DFT results

Q: What does HSE06 give for double perovskite Ba2ScTaO6?
A: The calculated smallest valence-to-conduction band separation at the same k-point is 4.68 eV and the calculated E_gap with SO coupling is 4.61 eV.
Experiment gives it a band gap of 4.66 eV (powder, diffuse reflectance).

Q: What does HSE06 give for Na2BiSbO6 (space group P2_1/c)?
A: The calculated smallest valence-to-conduction band separation at the same k-point is 1.99 eV.

Task: estimate the HSE06 result for Cu2MgSiTe4 (space group I-42m).
Answer: calculated smallest valence-to-conduction band separation at the same k-point 1.65 eV

Task: estimate the r2SCAN result for NaZr4N6 (space group Cmcm).
Answer: calculated smallest valence-to-conduction band separation at the same k-point 0.46 eV

Task: estimate the HSE06 result for Hf2ZrO5S (space group P2_1/c).
Answer: calculated smallest valence-to-conduction band separation at the same k-point 2.94 eV

Q: What does HSE06 give for Lu3TaO7 (space group P1)?
A: The calculated smallest valence-to-conduction band separation at the same k-point is 5.11 eV.

Task: estimate the HSE06 result for BaSi2S5 (space group I-42d).
Answer: calculated smallest valence-to-conduction band separation at the same k-point 3.93 eV and calculated E_gap with SO coupling 3.91 eV

Q: What does HSE06 give for MgAl3C2N (space group P6_3/mmc)?
A: The calculated smallest valence-to-conduction band separation at the same k-point is 3.29 eV.

Q: What does HSE06 give for Sc2AlSiSe4 (space group P-3m1)?
A: The calculated smallest valence-to-conduction band separation at the same k-point is 1.56 eV, the calculated E_gap with SO coupling is 0.91 eV, the ρ_calc is 3.71 g cm⁻³ and the energy relative to competing phases is 44 meV per atom.

Task: estimate the HSE06 result for YMgB5O10 (space group P2_1/c).
Answer: calculated smallest valence-to-conduction band separation at the same k-point 8.01 eV

Q: What does HSE06 give for Ba2In2Te3 (space group I213)?
A: The calculated smallest valence-to-conduction band separation at the same k-point is 1.57 eV and the calculated E_gap with SO coupling is 1.30 eV.

Task: estimate the HSE06 result for Gd2Ni2O7 (space group Fd-3m).
Answer: calculated smallest valence-to-conduction band separation at the same k-point 1.68 eV